Calculated properties

Experiment gives SiC (4H, P63mc) a band gap of 3.28 eV (p-type). According to GFN1-xTB (tight binding), 4H-silicon carbide ((10-10) biaxial strain, ε = -0.5%) has a calculated energy gap of 2.4 eV.
At the hybrid DFT (HSE06) level, tetragonal Cs2RuClBr5 (No. 107) shows an atomic volume of 36 A^3/atom.
According to DFT (r2SCAN), hexagonal ordered Mg0.75Zn0.25O (No. 187) (at 3 GPa) has an a-axis lattice constant of 3.453 Å, a unit-cell parameter c of 8.387 Å, a crystallographic density Dx of 3.878 g/cm3, a ⟨dNN⟩ of 1.994 Å, a shortest bond length from Mg to its first coordination sphere of 1.994 Å and a distance from Mg to its farthest first-shell neighbor of 2.100 Å.
According to r²SCAN+D3(BJ), monoclinic BiSAt (No. 11) (uniaxial [100] strain of +3%) has an a-axis lattice constant of 7.300 Å, a b-axis lattice constant of 4.196 Å, a unit-cell parameter c of 7.305 Å, a crystallographic density Dx of 6.746 g/cm3, a ⟨dNN⟩ of 2.880 Å and a shortest bond length from At to its first coordination sphere of 3.311 Å.
According to SevenNet-0 (machine-learned potential), trigonal Ag4CuIn (No. 156) has a C44 of 18.09 GPa, a Poisson's ratio (Voigt–Reuss–Hill average) of 0.405, an aggregate compressional wave velocity VP of 3.321 km/s, a transverse elastic wave velocity in the polycrystal of 1.325 km/s and a Debye temperature ΘD from the average sound velocity of 170.4 K.
According to HSE06@PBE, tetragonal RbNaS (No. 129) (uniaxial [001] strain of +1%) has a calculated minimum direct energy gap of 3.505 eV.
According to PET-OMAD-S (machine-learned potential), In3GaAs4 (P-4m2) (+0.75% biaxial strain in the (110) plane) (remark: without LO-TO splitting) has a top zone-centre optical mode of 235 cm-1.
According to PET-OMAD-S+D3(BJ) (machine-learned potential), monoclinic ordered Sr0.5Ca0.5Bi2O4 (No. 8) ((100) biaxial strain, ε = +2.4%) has an atomic volume of 17 A^3/atom.
At the PET-OMat-S (machine-learned potential) level, tetragonal Ti2IrNiCu2Al2 (No. 115) shows a formation enthalpy of -0.6 eV per atom.
At the r²SCAN+D4+SOC level, cubic Fr2NaInF6 (No. 225) shows a calculated minimum direct energy gap of 5.555 eV.
According to PET-MAD-S 1.6 (machine-learned potential), Rb2As2Cl3F5 (P1) has a formation enthalpy of -2.1 eV per atom.
At the DFT (r2SCAN) level, tetragonal NiAu2In (No. 123) shows a density of states within about 0.2 eV of the Fermi energy of 0.542 states/eV per atom and an average electron speed at the Fermi level of 6.216 10⁵ m/s.
At the TM level, Mn3Co (Pm-3m) (remark: doubtful) shows a calculated energy gap of 0.0 eV.
According to DFT-PBEsol, Ba3Ca3Bi2SbH3 (R32) (at 2 GPa) has an atomic volume of 26 A^3/atom.
According to r²SCAN+SOC, monoclinic Ta2Li (No. 11) (at 20 GPa) has a calculated energy gap of 0.0 eV.
At the hybrid DFT (HSE06) level, trigonal ordered Ga0.75Al0.25P0.25As0.75 (No. 156) ((0001) biaxial strain, ε = +2%) shows a strain perpendicular to the (0001) plane of -0.727 %.
At the DFT-PBEsol level, monoclinic Fe4CoNi (No. 10) shows a magnetization M of 2.1 μB/atom.
According to PET-MAD-S 1.6 (machine-learned potential), rhombohedral Na2Li2BaP2 (No. 166) has an atomic volume of 22 A^3/atom.
Experiment gives unstrained YNbO4 (monoclinic fergusonite, C2/c) a band gap of 4.56 eV (powder, 300 K, diffuse reflectance). At the r²SCANh level, tetragonal yttrium niobate (YNbO4) (No. 141) (keeping the YVO4 lattice) shows a calculated energy gap of 5.6 eV.
According to optB88-vdW, Ga2C (P63/mmc) (on the lattice of Al2C) has a density of states within about 0.2 eV of the Fermi energy of 0.113 states/eV per atom.
At the DFT-PBEsol level, orthorhombic InTiF5 (No. 44) shows a calculated minimum direct energy gap of 2.127 eV.
At the DFT (r2SCAN) level, monoclinic Na2CdSnSe2S2 (No. 5) shows a crystallographic density Dx of 3.641 g/cm3, a ⟨dNN⟩ of 2.552 Å, an a-axis lattice constant of 9.255 Å, a b-axis lattice constant of 10.44 Å, a unit-cell parameter c of 6.547 Å and a β angle of the conventional unit cell of 134.0 °.
At the LAK level, TaTiRu4Rh2 (P4/mmm) shows a density of states within about 0.2 eV of the Fermi energy of 0.994 states/eV per atom.
At the DFT-PBEsol level, orthorhombic TaNi5 (No. 65) shows a formation enthalpy of -0.3 eV per atom.
According to DFT (r2SCAN), Ru2PtNi (Cmmm) (+0.8% biaxial strain in the (100) plane) has a distance from Pt to its farthest first-shell neighbor of 2.685 Å and a strain perpendicular to the (100) plane of -0.768 %.
According to DFT-PBEsol, Li5AuCu4 (Cmmm) has a lowest optical-branch frequency at the BZ center (negative for an imaginary mode) of 55.17 cm-1.
At the LAK level, tetragonal TiCoAl2 (No. 123) shows a formation enthalpy of -0.4 eV per atom.
According to rVV10, orthorhombic AuC2N3 (No. 63) ((001) biaxial strain, ε = +2.4%) (remark: without LO-TO splitting) has a top zone-centre optical mode of 2346 cm-1.
Experimentally, MnSe2 (P-3m1) has a saturation moment per atom of 1.3 μB (monolayer, film, approximate, MBE-grown on GaSe-seeded GaAs). At the r²SCAN+rVV10+SOC level, 1T-MnSe2 (P-3m1) (+2.25% biaxial strain in the (0001) plane, other dimensions held) shows a magnetization M of 1.0 μB/atom.
At the r²SCAN+rVV10 level, rhombohedral BiAlSe3 (No. 160) shows an atomic volume of 25 A^3/atom.
At the r²SCAN+SOC level, rhombohedral In2Te (No. 166) (at 6 GPa) shows a density of states within about 0.2 eV of the Fermi energy of 0.304 states/eV per atom.
At the DFT (r2SCAN) level, tetragonal Cs2RbTlCl4 (No. 139) (uniaxial [001] strain of -2%) (remark: without LO-TO splitting) shows a top zone-centre optical mode of 156 cm-1.